Simulation summary

According to r²SCAN, VBi$_3$O$_7$(01-2) [P-1, no. 2] has a specific surface energy of 0.46 J/m^2.
At the r²SCAN+rVV10 level, GaBi$_3$S$_6$ [Cmc2$_1$, no. 36] shows a modulus of rigidity (G) of 20 GPa and a modulus of elasticity in tension of 54 GPa.
According to r²SCAN, a F$_{i}$ center in GaHf$_2$C [P6$_3$/mmc, no. 194] has an interstitial fluorine binding energy of 3.57 eV, an effective volume of one added fluorine atom of 5.7 Å^3 and a net spin moment change of the simulation cell after inserting one fluorine atom of 0.00 Bohr magnetons.
According to r²SCAN, Bi$_3$Tb$_4$Te(001) [I4/mmm, no. 139] has a r2SCAN-calculated energy of nondissociative adsorption of H$_2$O of -0.89 eV.
According to PBE0, MgTi8Sn7F48 [Fm-3m] has a total magnetic moment per atom of 0.00 Bohr magnetons per atom.
According to HSE, LuAsO$_4$ [I4$_1$/amd, no. 141] has a calculated smallest direct gap of 6.03 eV, a calculated E$_g$ (with SOC) of 6.03 eV, a mass density of 6.86 g cm⁻³ and a decomposition energy ΔE$_d$ (compound minus competing phases) of -185 meV/atom.
According to HSE, Mo$_4$Y$_2$O$_{15}$ [P2$_1$/c, no. 14] has a mean atomic volume of 16.2 Å³ per atom. In the lab, Mo4Y2O15 (P21/c) shows a volume of 15.79 Å³/atom (293 K, diffraction).
According to HSE06, as a correction to r²SCAN+rVV10, NbNaO$_2$F$_2$(100) [P2$_1$/c, no. 14] has an ionization energy I from DFT-HSE06 of 8.25 eV and an electron affinity (EA) from the HSE06 hybrid functional of 3.19 eV.